CuGaSTe (#39)
functional: MS2
calculated band-gap energy: 0.00 eV

H₂ZnSO₅ (#2), (100) plane strained biaxially by -3.6%
functional: mBJ
calculated band-gap energy: 7.35 eV

ScI2 (Fm-3m)
functional: DFT-PBE
calculated band-gap energy: 0.00 eV

Mg2HgZnO4 (Amm2)
functional: hybrid DFT (HSE06)
calculated band-gap energy: 1.96 eV

WMo₃S₆Se₂ (#156), +3% (0001) biaxial strain, out-of-plane dimension fixed
functional: DFT (LDA)
remark: doubtful: the gap is so narrow that the bands may be crossed or inverted
calculated band-gap energy: 0.03 eV

paraelectric LiNbO₃ (#167)
functional: AM05
calculated band-gap energy: 2.36 eV
lab value: LiNbO3 (R3c): optical gap = 3.8 eV (single crystal, onset of fundamental absorption, approximate)

Sr2CdTeS6 (I4/m)
functional: rSCAN
calculated band-gap energy: 0.00 eV

GaAlAs₂ (#216)
functional: PBE0
calculated band-gap energy: 2.40 eV

GeSi2O6 (C2), -1.6% uniaxial strain along [001]
functional: PBE0
calculated band-gap energy: 7.26 eV

SiGe (#25)
functional: DFT-PBEsol
calculated band-gap energy: 0.32 eV
lab value: Si0.5Ge0.5 (alloy, amorphous): optical gap = 1.43 eV (film, hydrogenated a-Si,Ge:H, about 50 at.% Ge, magnetron sputtered, Tauc plot)

Zn₂SSe (#160)
functional: DFT-PBEsol
calculated band-gap energy: 1.42 eV

Pb₂HfTiO₆ (#25), +1% (001) biaxial strain, out-of-plane dimension fixed
functional: DFT-PBE
calculated band-gap energy: 2.39 eV

Ge₅C₃ (#215), lattice parameters set to Si₅C₃ values
functional: DFT-PBEsol
calculated band-gap energy: 0.00 eV

Si₂CO₆ (#21), external pressure of 7.5 GPa
functional: AM05
calculated band-gap energy: 6.31 eV

anatase TiO₂, (110) plane strained biaxially by +0.5%
functional: DFT-PBEsol
calculated band-gap energy: 2.09 eV
lab value: unstrained TiO2 (anatase, I41/amd): band gap = 3.23 eV

AgVO₃ (#227), lattice parameters set to AgSbO₃ values
functional: hybrid DFT (HSE06)
calculated band-gap energy: 1.85 eV

Lu₂Si₂O₇ (#227), uniaxial strain ∥ [110]: -0.5%
functional: HSE06@PBE
calculated band-gap energy: 7.19 eV
lab value: unstrained Lu2Si2O7 (C2/m): optical gap = 7.15 eV (10 K, exciton peak in synchrotron VUV luminescence excitation)

TiSe₂, atomically thin sheet, biaxial in-plane strain ε = +1.2%
functional: DFT (r2SCAN)
calculated band-gap energy: 0.00 eV

Bi₂O₃ (#227)
functional: HSE06@PBE
calculated band-gap energy: 3.89 eV
lab value: Bi2O3 (P21/c): band gap = 2.8 eV (approximate)

Ge₃Si₃N₈ (#5), (010) plane strained biaxially by +0.75%
functional: HSE06@PBE
calculated band-gap energy: 4.01 eV

HgZn₃Se₄ (#156)
functional: DFT-PBE
calculated band-gap energy: 0.39 eV

Pd3Ni (C2/c)
functional: LAK
calculated band-gap energy: 0.00 eV

Sr2ScBiO6 (P4/mmm)
functional: hybrid DFT (HSE06)
remark: doubtful: the step to a band edge, which was taken from another method's bands, may not hold here
calculated band-gap energy: 0.87 eV

WTiSe₃Te (#156)
functional: PBE+D3(BJ)
calculated band-gap energy: 0.00 eV